SrPbWMoO8 [No. 82], fixed BaSrWMoO8 cell by DFT-HSE06 (remark: without LO-TO splitting) => top zone-centre optical mode 940 cm^-1
RbAlPH [No. 186] by optPBE-vdW => V/N 22.1 Å^3/atom
SrBi2S6 [No. 162], +2% [1-100] uniaxial strain, lateral dimensions fixed by optB86b-vdW => density of states within about 0.2 eV of the Fermi energy 0.392 states/eV per atom
Au2ZnSnSeTe3 [Cm] by DFT-r2SCAN (remark: without LO-TO splitting) => top zone-centre optical mode 191 cm^-1
BaSr3Mg2As2P2 [No. 8] by r2SCAN+D3(BJ) => relative permittivity ε_r (electronic contribution, averaged over directions) 7.366, polarization-averaged long-wavelength refractive index 2.714
Ca6S5Te [C2/m] by DFT-r2SCAN => heat of formation -2.35 eV/atom
MgBi2F12 [P-1] by PET-MAD-S 1.6+D3(BJ) (machine-learned potential) => V/N 13.5 Å^3/atom
GaAlB2P4 [Pm], -2.4% biaxial strain in the (100) plane by PBE0 (remark: without LO-TO splitting) => top zone-centre optical mode 773 cm^-1
CsRb2NbSe3Te [No. 8], +3% [010] uniaxial strain, lateral dimensions fixed by DFT-HSE06 (remark: without LO-TO splitting) => top zone-centre optical mode 322 cm^-1
ZrZnGa2 [No. 123] by DFT-PBEsol => bulk modulus B_0 114 GPa
Ca3Te2Se [No. 71] by SevenNet-l3i5 (machine-learned potential) => bulk modulus B_0 38 GPa
Ti2Pt2SnSi [No. 160] by DFT-PBEsol => directionally averaged hole effective mass (harmonic mean) 0.755 m0, polycrystalline shear modulus in the Voigt-Reuss-Hill approximation 66.47 GPa, Hill-averaged Young's modulus 175.6 GPa, elastic stiffness coefficient c11 259.3 GPa, elastic stiffness coefficient c12 118.2 GPa
hexagonal close-packed nickel, sheared by +3% between the [1-100] and [11-20] axes by DFT-HSE06 (remark: doubtful: the cell isn't fully relaxed) => calculated bandgap energy 0.00 eV [lab value: unstrained Ni (phase not stated): band gap 0 eV (a metal, no gap)]
Ti2Pt2GeSn [No. 160] by DFT-r2SCAN => lowest optical-branch frequency at the BZ center (negative for an imaginary mode) 82.93 cm^-1, relative permittivity ε_r (electronic contribution, averaged over directions) 18.09, polarization-averaged long-wavelength refractive index 4.254
Sc3Ni [Immm] by DFT-r2SCAN => length of lattice vector a 3.328 Å, lattice constant b 4.840 Å, cell parameter along the c axis 9.948 Å, D_calc 4.012 g/cm3, average nearest-neighbor distance ⟨d_NN⟩ 2.679 Å, average distance from Ni to its 8 nearest neighbors 2.765 Å
C49 titanium disilicide [No. 63] by r2SCAN+SOC => V/N 14.2 Å^3/atom [lab value: TiSi2 (Fddd): volume 14.14 Å³/atom (diffraction)]
BeMg2CdTe4 [No. 111] by DFT-r2SCAN => D_calc 4.550 g/cm3, average nearest-neighbor distance ⟨d_NN⟩ 2.614 Å, length of lattice vector a 6.281 Å, cell parameter along the c axis 6.296 Å, average distance from Cd to its 4 nearest neighbors 2.831 Å, average distance from Mg to its 4 nearest neighbors 2.790 Å
BeCd2Hg3Te6 [P3m1] by DFT-PBEsol => elastic stiffness coefficient c44 13.58 GPa, ν_VRH 0.347, v_L (polycrystal) 3.024 km s⁻¹, S-wave velocity of the polycrystalline material 1.463 km s⁻¹, Debye temperature from elastic wave velocities 153.7 K
NbZr2C [No. 63] by DFT-HSE06 (remark: without LO-TO splitting) => top zone-centre optical mode 513 cm^-1
HfAuZn2 [No. 216] by DFT-PBEsol => V/N 16.4 Å^3/atom
AlB [No. 160] by HISS => calculated bandgap energy 0.00 eV
Pd2Mg3 [No. 164] by HISS => V/N 18.9 Å^3/atom
La3ZnN3 [No. 123] by HSEsol => calculated bandgap energy 0.00 eV
Ti3TaIn2 [No. 123], pressure: 10 GPa by DFT-r2SCAN => V/N 17.2 Å^3/atom